ZnBeS₂ (space group P3m1), -3% uniaxial strain along [1-100]
functional: DFT (LDA)
computed band gap E_g: 2.76 eV

ScClI₂ (space group Cm)
functional: DD-r²SCANH
computed band gap E_g: 4.75 eV

AlRu (space group P4₂/mmc)
functional: AM05
computed band gap E_g: 0.00 eV
expt.: AlRu (Pm-3m): band gap = 0 eV (metallic, no gap)

InCu₅Te (space group P4/mmm)
functional: DFT-HSE06
computed band gap E_g: 0.00 eV

Al₃P₂As (space group P4̄m2), at 3 GPa
functional: DFT-HSE06
computed band gap E_g: 2.06 eV

monoclinic HfO₂ (space group P2₁/c), +2% uniaxial strain along [001]
functional: evGW0@PBEsol
computed band gap E_g: 6.04 eV
expt.: unstrained HfO2 (monoclinic, P21/c): band gap = 5.7 eV

TiTaNb₂Si₂ (space group Immm)
functional: DFT-HSE06
computed band gap E_g: 0.00 eV

Ba2SrPbSe4 (space group P2/m), +1.5% biaxial strain in the (001) plane
functional: DFT-PBEsol
computed band gap E_g: 2.04 eV

MgPb₄S₅ (space group R3̄m)
functional: HISS
computed band gap E_g: 0.92 eV

TiSi₄TaC₆ (space group P3m1)
functional: r²SCAN+SOC
computed band gap E_g: 0.00 eV

SnPbLi₂S₂Se₂ (space group C2)
functional: DFT-HSE06
computed band gap E_g: 2.55 eV

AlGa₄InSb₆ (space group P3m1), -4.5% uniaxial strain along [11-20], other dimensions held
functional: DFT-HSE06
computed band gap E_g: 0.46 eV

LiIn2NbO6 (space group R3)
functional: mTASK
computed band gap E_g: 4.45 eV

TiHfNS (space group R3m)
functional: optB88-vdW
computed band gap E_g: 0.00 eV

CoMo (space group P4/mmm), -2% biaxial strain in the (001) plane
functional: TPSS
computed band gap E_g: 0.00 eV

Sc₂AgAsSe₂ (space group I4̄m2)
functional: DFT-HSE06
computed band gap E_g: 1.93 eV

NbTaMg₄N₆ (space group Cm), at 2.5 GPa
functional: DD-RSH-CAM
computed band gap E_g: 3.29 eV

WLi₃O₃F₃ (space group R3)
functional: DFT-PBEsol
computed band gap E_g: 4.66 eV

AsP5 (space group Cm)
functional: r²SCANh
computed band gap E_g: 0.74 eV

GaSi₂Ge (space group R3m)
functional: TM
computed band gap E_g: 0.00 eV

CuRh₂Mo (space group Pmmm)
functional: DFT-HSE06
computed band gap E_g: 0.00 eV

Cd₂SnRb₂Te₄ (space group C2/m)
functional: DSH
computed band gap E_g: 1.86 eV

HgAs₂ (space group P3̄m1)
functional: DFT-PBEsol
computed band gap E_g: 0.00 eV

RuGa2 (space group Fddd), +2.25% biaxial strain in the (001) plane
functional: r²SCAN+rVV10
computed band gap E_g: 0.42 eV
expt.: unstrained RuGa2 (Fddd): band gap = 0.36 eV (polycrystal, 95% dense, Arrhenius fit of resistivity above 500 K)